{"compound": "Ti₃Mn₁₂Sn", "space_group": "Cm", "method": "GGA-PBE", "largest atomic spin magnetic moment [μB]": 2.370}
{"compound": "LiPdCd₂", "space_group": "Fm3̄m", "system": "external pressure of 5 GPa", "method": "PET-MAD-S 1.6 (machine-learned potential)", "bulk modulus B [GPa]": 100}
{"compound": "HfZrN₂", "space_group": "P4/nmm", "system": "-3.6% equibiaxial strain in (110)", "method": "GGA-PBEsol", "strain perpendicular to the (110) plane [%]": 1.496}
{"compound": "BaSrTi2O6", "space_group": "Amm2", "system": "-0.75% uniaxial strain along [001]", "method": "PET-MAD-S 1.6 (machine-learned potential)", "V/N [Å³/atom]": 12.4}
{"compound": "SiGe", "space_group": "I4̄m2", "method": "PET-OMAD-S (machine-learned potential)", "V/N [Å³/atom]": 21.3}
{"compound": "Sr₂Ru₂N₃F₃", "space_group": "Fmm2", "method": "GGA-PBE", "remark": "doubtful", "V/N [Å³/atom]": 18.5}
{"compound": "4H-SiC", "system": "+0.75% equibiaxial strain in (0001)", "method": "GGA-PBE", "lowest zone-center optical phonon frequency (negative if imaginary) [1/cm]": 190.9, "average ε∞": 7.160, "measured": "unstrained SiC (4-layer polytype, P63mc): electronic permittivity = 6.78 (along c, fit to measured refractive indices)"}
{"compound": "CoZnO2", "space_group": "R-3m", "system": "started as R-3m", "method": "GGA-PBEsol", "electronic density of states near the Fermi level (within about 0.2 eV) [states/eV per atom]": 0.625, "avg. Fermi velocity vF [10⁵ m/s]": 1.488, "largest atomic spin magnetic moment [μB]": 2.523, "total energy with respect to the P3m1 structure [meV per atom]": 66.57}